Calculated properties

HSE06 run on C₁₅H₁₀F₂O (P-1) finished: theoretical least direct gap = 2.85 eV, theoretical band gap with spin-orbit coupling = 2.81 eV
HSE06 run on ordered Cs₂KSb₀.₅As₀.₅ (P-6m2) finished: theoretical least direct gap = 0.90 eV, theoretical band gap with spin-orbit coupling = 0.69 eV, theoretical least direct gap with spin-orbit coupling = 0.76 eV
HSE06 run on Ca1 Li3 N3 V1 (R-3) finished: theoretical least direct gap = 3.66 eV, theoretical band gap with spin-orbit coupling = 3.64 eV
HSE06 run on Al1 Ge1 S1 (R-3m) finished: theoretical least direct gap = 1.08 eV, theoretical band gap with spin-orbit coupling = 0.79 eV
GW (G0W0 from r²SCAN) run on double perovskite barium indium niobate finished: theoretical least direct gap = 5.53 eV, quasiparticle weight at valence top = 0.75, quasiparticle weight at conduction bottom = 0.79, theoretical band gap with spin-orbit coupling = 5.47 eV, theoretical least direct gap with spin-orbit coupling = 5.53 eV
HSE06 run on TlCdSeCl (P3m1) finished: theoretical least direct gap = 2.41 eV, theoretical band gap with spin-orbit coupling = 2.19 eV, theoretical least direct gap with spin-orbit coupling = 2.30 eV
HSE06 run on C₁₂H₁₆N₄NiO₄S (C2/c) finished: theoretical least direct gap = 4.84 eV
HSE06 run on ordered SrSe₀.₇₅S₀.₂₅ (R-3m) finished: theoretical least direct gap = 3.70 eV, theoretical band gap with spin-orbit coupling = 2.96 eV, theoretical least direct gap with spin-orbit coupling = 3.59 eV
HSE06 run on Cd(OH)2 (P-3m1) finished: theoretical least direct gap = 3.85 eV, theoretical band gap with spin-orbit coupling = 3.43 eV [experimental value: Cd(OH)2 (P-3m1): band gap 4.45 eV (nanostructure, 40 nm, optical absorption)]
GW (G0W0 from r²SCAN) run on AgGaTeS (Cc) finished: theoretical least direct gap = 1.70 eV, quasiparticle weight at valence top = 0.77, quasiparticle weight at conduction bottom = 0.79, theoretical band gap with spin-orbit coupling = 1.65 eV, theoretical least direct gap with spin-orbit coupling = 1.65 eV
HSE06 run on Br8 Cs1 Hg2 Pu1 (P-1) finished: theoretical least direct gap = 2.82 eV
GW (G0W0 from r²SCAN) run on CdIn2S4 (Fd-3m) finished: theoretical least direct gap = 2.48 eV, quasiparticle weight at valence top = 0.76, quasiparticle weight at conduction bottom = 0.81, theoretical band gap with spin-orbit coupling = 2.34 eV, theoretical least direct gap with spin-orbit coupling = 2.47 eV [experimental value: smallest direct gap 2.62 eV (spinel, 300 K, allowed transition, optical), band gap 2.3 eV (thiospinel, powder, UV-vis/NIR diffuse reflectance)]